Computed values

| crystal | symmetry | theory | a-axis length [angstrom] | lattice constant b [angstrom] | c lattice constant [angstrom] | experimental value |
|---|---|---|---|---|---|---|
| CdHg<sub>2</sub>S<sub>3</sub> | Cm, No. 8 | DFT-PBEsol | 7.172 | 12.43 | 4.148 | - |
| CaAl<sub>2</sub>Se<sub>4</sub> | Cccm, No. 66 | DFT-r2SCAN | 6.226 | 10.69 | 10.69 | a = 6.33 Å (crystal structure determination, on the paper's own axes) |